DFT results

Si3Ge3N8 [C2] by HSE06@PBE => calculated band gap 4.47 eV
body-centered tetragonal zinc monoxide (100), film thickness 8.3 Å by PBEsol => calculated band gap 1.11 eV; vs experiment: bulk ZnO (phase not stated): band gap 3.37 eV (intrinsic ZnO)
InGaP2 [Amm2] by r²SCAN => calculated band gap 1.45 eV; vs experiment: InGaP2 (phase not stated): band gap 1.8 eV
rock-salt scandium monoselenide (001) [Fm-3m], film thickness 5.4 Å by PBEsol => calculated band gap 0.00 eV
GeSiN2O (001) [P2_1], film thickness 19.2 Å by r2SCAN+D3(BJ)-ATM => calculated band gap 3.28 eV
GeScInSe4 [I-4m2] by PBE => calculated band gap 0.00 eV
Sc2SeTe2 [R3m], sheet, 3 layers by LDA => calculated band gap 0.27 eV
BiSb2AsSeTe5 [Cm] by HSE06@PBE (remark: doubtful: the gap is so narrow that the bands may be crossed or inverted) => calculated band gap 0.05 eV
KYF4 (potassium yttrium tetrafluoride), slab cut parallel to the (11-20) plane, ≈8-Å-thick layer with the outermost K substituted by Cs, indices in the ordered crystal's lattice basis by HSE06@PBE => calculated band gap 8.33 eV
KC (100) [Immm], film thickness 4.7 Å by PBEsol => calculated band gap 2.85 eV
Sn2CGe (11-20) [R3m], film thickness 5.8 Å by PBEsol => calculated band gap 0.17 eV
InScO3 [R3c], (11-20) surface, 10.9 Å film by PBEsol => calculated band gap 1.93 eV
SnSi3 (100) [Pmma], 4.0-Å-thick slab passivated with hydrogen by r²SCAN => calculated band gap 2.12 eV
Bi2Te2Se [R-3m], sheet, 2 layers by HSE06@PBE => calculated band gap 0.75 eV; vs experiment: bulk Bi2Te2Se (R-3m): band gap 0.3 eV
marcasite-type iron diselenide (010) [Pnnm], film thickness 11.6 Å by PBEsol (remark: doubtful) => calculated band gap 0.00 eV; vs experiment: bulk FeSe2 (Pnnm): band gap 0.9 eV
AgCu6 [C2/m], (001) surface, 11.5 Å film by PBEsol => calculated band gap 0.00 eV
hexagonal tantalum disilicide (0001), film thickness 11.0 Å by PBEsol => calculated band gap 0.00 eV; vs experiment: bulk TaSi2 (P6422): band gap 0 eV (a metal, no gap)
B6C3SeS2, isolated sheet by PBEsol => calculated band gap 1.11 eV
YAlSi [Cmcm], (100) surface, 4.0 Å film by PBEsol => calculated band gap 0.00 eV
Al4As3P [P-43m] by PBEsol => calculated band gap 1.22 eV
beta-NaS [P63/mmc] by HSE06@PBE => calculated band gap 2.26 eV
Cd2SeTe (11-20) [P3m1], film thickness 8.9 Å by PBEsol => calculated band gap 1.53 eV
LaCuOS [P4/nmm] by PBE+D3(BJ) => calculated band gap 1.77 eV; vs experiment: band gap 3.14 eV (tetragonal layered LaCuOS-type, powder, optical absorption edge)
D03 triiron silicide (110), film thickness 3.9 Å by PBEsol => calculated band gap 0.00 eV; vs experiment: bulk Fe3Si (Fm-3m): band gap 0 eV (metallic, no gap)
Ti2NbVO8 [C222] by MS2 => calculated band gap 0.27 eV
PbBi [Fm-3m] by WC => calculated band gap 0.00 eV
Ga3Se2S [Cm], isolated sheet, 1L by LDA => calculated band gap 1.95 eV
GeSiO4 (001) [P2_1], film thickness 7.1 Å by HSE06@PBE => calculated band gap 4.78 eV
Ca2SeTe (11-20) [R-3m], film thickness 8.7 Å by PBE => calculated band gap 1.88 eV
Rh (elemental rhodium), slab cut parallel to the (0001) plane, thickness: approx. 11 Å by PBEsol => calculated band gap 0.00 eV
BiSbSTe2 [R3m], isolated sheet, 3-layer by HSE06 => calculated band gap 0.17 eV
D019 MoCo3 [P63/mmc], (10-10) surface, 13.3 Å film by PBE => calculated band gap 0.00 eV